At the DFT (r2SCAN) level, SnRh₂U (space group I4/mmm) shows a volume of 18.7 Å3/atom.
At the DFT (r2SCAN) level, Ga₄RhSrGe₂ (space group P4/mmm) shows a volume of 19.3 Å3/atom.
According to r²SCAN+rVV10, InZnPd (space group Cmcm) has a volume of 17.0 Å3/atom.
According to r²SCAN+rVV10, Hf₄AlN₃ (space group P6₃/mmc) has a volume of 13.5 Å3/atom.
At the r²SCAN+U level, VW₇P₁₆O₅₆ (space group P1̄) shows a volume of 12.9 Å3/atom.
According to r²SCAN+rVV10, MnMgTe₂ (space group P4̄m2) has a volume of 32.1 Å3/atom.
According to r²SCAN+rVV10, Zr₈C₂O (space group C2/m) has a volume of 18.0 Å3/atom.
According to r²SCAN+rVV10, PbRh₂Gd₂ (space group Cmmm) has a volume of 22.4 Å3/atom.
According to DFT (r2SCAN), Al₂Ba₃N₄ (space group Pnna) has a volume of 17.7 Å3/atom.
At the DFT (r2SCAN) level, NdIO₅ (space group C2/c) shows a volume of 14.7 Å3/atom.
According to r²SCAN+rVV10, AlSrSi (space group P6̄m2) has a volume of 24.7 Å3/atom.
According to DFT (r2SCAN), ZnCu₂GeSe₂S₂ (space group C2) has a volume of 20.1 Å3/atom.
At the r²SCAN+rVV10 level, SnZnCu₂Te₂Se₂ (space group P1) shows a volume of 25.4 Å3/atom.
At the r²SCAN+rVV10 level, NaTiO₅As (space group P2₁/c) shows a volume of 11.9 Å3/atom.
As measured, TaB (Cmcm) has a volume of 11.21 Å³/atom (diffraction). At the r²SCAN+rVV10 level, CrB-type tantalum monoboride shows a volume of 11.2 Å3/atom.
At the DFT (r2SCAN) level, Sc2SiTe (space group R-3m) shows a volume of 23.2 Å3/atom.
At the DFT (r2SCAN) level, InHf₄₈Mg₁₅N₁₆ (space group Fmm2) shows a volume of 17.8 Å3/atom.
At the DFT (r2SCAN) level, ZnBeGe₂As₄ (space group I4̄) shows a volume of 21.1 Å3/atom.
According to r²SCAN+U, Fe₄Y₃HoGe₈O₂₈ (space group P1) has a volume of 12.4 Å3/atom.
At the DFT (r2SCAN) level, CdCu₂O₃ (space group Pmmn) shows a volume of 11.8 Å3/atom.
In the lab, Mo3Na2Te3O16 (C2) shows a volume of 13.95 Å³/atom (153 K, diffraction). According to r²SCAN+rVV10, Mo₃Na₂Te₃O₁₆ (space group C2) has a volume of 13.6 Å3/atom.
According to DFT (r2SCAN), Fe₄Li₈O₁₁ (space group P1) has a volume of 9.1 Å3/atom.
At the DFT (r2SCAN) level, GaCd₂CuTe₄ (space group I4̄) shows a volume of 31.0 Å3/atom.
At the hybrid DFT (HSE06) level, Hf7TiO16 (space group P1) shows a volume of 11.1 Å3/atom.
Measurements on Ti2CrO5 (C2/c) find a volume of 10.37 Å³/atom (diffraction). At the r²SCAN+U+rVV10 level, Ti₂CrO₅ (space group P1̄) shows a volume of 10.5 Å3/atom.
At the DFT (r2SCAN) level, YZn8Ti7F48 (space group R-3) shows a volume of 13.1 Å3/atom.
In the lab, In2S3 (I41/amd) shows a volume of 23.49 Å³/atom (293 K, diffraction). According to DFT (r2SCAN), β-indium sulfide has a volume of 24.1 Å3/atom.
According to DFT (r2SCAN), Sn₂TlTe₃ (space group P3̄m1) has a volume of 32.9 Å3/atom.
Experiment gives Mo4U2Na6O21 (P-1) a volume of 14.33 Å³/atom (diffraction). According to DFT (r2SCAN), Mo₄U₂Na₆O₂₁ (space group P1̄) has a volume of 14.1 Å3/atom.
According to DFT (r2SCAN), Zr₃₀N₃₆Cl (space group Cm) (NM calculation) has a volume of 12.9 Å3/atom.
At the DFT (r2SCAN) level, TaZrP (space group Pnma) shows a volume of 16.9 Å3/atom.
According to HSEsol, Al₈Ga₈Ag₁₆OSe₃₁ (space group P1) has a volume of 23.8 Å3/atom.